Compound	Symmetry	Case	measured	Functional	Remark	Calculated E_g [eV]
NbW5Ga2	P-4m2, tetragonal	-	-	GGA-PBEsol	-	0.00
Co2PtPd	P4/mmm, tetragonal	-	-	vdW-DF2	-	0.00
SrAuP	Immm, orthorhombic	-	-	r²SCAN	-	0.00
FePt5	P-62m, hexagonal	(10-10) surface plane, 4.1 Å thick	-	HSE	-	0.00
Ti2TaNbRu2Al10	I4/mmm	-	-	HSE	-	0.00
Sr2AgZn	P4/mmm, tetragonal	-	-	r²SCAN	-	0.00
scheelite-type DyVO4	-	-	DyVO4 (I41/amd): band gap = 3.65 eV (powder, diffuse reflectance)	r²SCAN+SOC	doubtful: so small a gap may close between the k-points	0.06
Zr2Pt2GaBi	I-42d, tetragonal	-	-	HSE	-	1.28
TiAuAl	F-43m, cubic	(110) surface plane, 12.8 Å thick	-	r²SCAN	-	0.00
HfPdNiAl	P63mc	(10-10) surface, 10.8 Å film	-	HSE	-	0.00
Ni5GeS2	I4/mmm	sheet, 1 layer	-	HSE	-	0.00
BaSr2FeO5	-	(010) slab, thickness: approx. 12 Å, indexing: ordered cell	-	PBEsol+DMFT	-	0.00
YbMn2Ge2	I4/mmm, tetragonal	(100) surface plane, 7.8 Å thick	-	GGA-PBEsol	-	0.00
Ga2AlNAs2	Cm	(010) surface, 3.7 Å film	-	HSE	-	2.86
LaNi2SnP	P4/nmm, tetragonal	-	-	HSEsol	-	0.00
ordered Hf1.5Zr0.5Fe2Cu	P1, triclinic	-	-	r²SCAN	-	0.00